Simulation summary

With GGA-PBEsol, we obtain for tetragonal Hf₃Ti₂O₁₀ [No. 139] (using the Hf₃Zr₂O₁₀ cell parameters) (remark: doubtful) a hole eff. mass (directional harmonic avg.) of 0.658 mₑ.
With PET-OMAD-S (machine-learned potential), we obtain for rutile germanium(IV) oxide [No. 136] (uniaxially strained by -1.5% along [001]) a volume per atom of 9.4 A^3/atom. As measured, unstrained GeO2 (P42/mnm) has a volume of 9.26 Å³/atom (diffraction).
With SevenNet-l3i5 (machine-learned potential), we obtain for HfNbTi2O8 [P-4m2] (remark: without LO-TO splitting) a maximum zone-center phonon frequency (no LO-TO splitting) of 660 1/cm.
Calculations on bcc Fe [Im-3m] (+0.75% uniaxial strain along [110]) with LDA yield a density of states at the Fermi level of 1.016 states/eV per atom, a mean magnitude of the group velocity on the Fermi surface of 4.246 10⁵ m/s, a spin polarization near the Fermi level of 33.38 %, a maximum local spin moment of 1.925 μB and an axial stress under uniaxial loading (tensile positive) of 2.241 GPa. In experiments on unstrained Fe (bcc, Im-3m), the ordered moment is 2.2 μB (for Fe, 0 K, neutron diffraction).
Calculations on wurtzite CuCl [P63mc] with PBEsol+U yield a volume per atom of 18.6 A^3/atom. Measurements on it find a volume of 21.25 Å³/atom (diffraction).
Calculations on Li4In3GaSe8 [R3m] (+1% biaxial strain in the (0001) plane, other dimensions held) with GGA-PBE yield a mean nearest-neighbor separation of 2.505 Å, a min. Ga–1NN distance of 2.332 Å and a longest Ga–neighbour distance in the first coordination sphere of 2.589 Å.
With PET-OMat-S (machine-learned potential), we obtain for LiLa2RuO6 [P21/c] (+1.5% biaxial strain in the (100) plane) (remark: not the ground state) a volume per atom of 12.9 A^3/atom. Experimentally, unstrained LiLa2RuO6 (P21/c) has a volume of 12.20 Å³/atom (diffraction).
With r²SCAN, we obtain for wurtzite gallium monophosphide (-0.75% (0001) biaxial strain) a lowest zone-center optical phonon frequency (negative if imaginary) of 81.66 1/cm, a relative permittivity εr (electronic contribution, averaged over directions) of 9.150 and a directionally averaged long-wavelength refractive index of 3.025. When unstrained GaP (F-43m) is measured, the electronic permittivity is 9.11. When unstrained GaP (sphalerite, F-43m) is measured, the refractive index is 3.2.
With PBE+U, we obtain for triclinic Cs₂Cr₂V₂O₉ [No. 1] a magnetization M of 0.40 μB per atom.
Calculations on InBNAs [P-6m2] with vdW-DF-cx yield a hole eff. mass (directional harmonic avg.) of 1.017 mₑ.
With rev-vdW-DF2, we obtain for Y2Se3 [Pnma] a unit-cell parameter a of 11.10 Å, a b-axis length of 4.005 Å, a c-axis lattice parameter of 10.89 Å, a density of 5.687 g/cm^3, a mean nearest-neighbor separation of 2.890 Å and a min. Y–1NN distance of 2.869 Å. In the lab, Y2Se3 (Fddd) shows a density of 5.13 g/cm³.
With r²SCAN, we obtain for trigonal Cd₄Mn₂S₃Se₃ [No. 156] (using the Cd₄Zn₂S₃Se₃ cell parameters) a mean nearest-neighbor separation of 2.496 Å and an average distance from the Mn site to its 4 nearest neighbors of 2.485 Å.
Calculations on tetragonal Pb₂TeS [No. 115] with PET-OMAD-S (machine-learned potential) yield a volume per atom of 39.8 A^3/atom.
Calculations on Ti4AlN3 [P63/mmc] with MACE-MPA-0 (machine-learned potential) yield a volume per atom of 11.3 A^3/atom. Experimentally, Ti4AlN3 (P63/mmc) has a volume of 11.33 Å³/atom (diffraction).
Calculations on monoclinic W₂Mo₂STe₇ [No. 6] (uniaxially strained by -2% along [100]) with r²SCAN (remark: doubtful) yield a hole eff. mass (directional harmonic avg.) of 2.166 mₑ.
Calculations on hexagonal BaHfSi₃O₉ [No. 188] (+1.6% (0001) biaxial strain) with GGA-PBEsol yield an E_strained − E_unstrained of 3.437 meV per atom and a mean in-plane normal stress in the tension-positive convention of 2.642 GPa.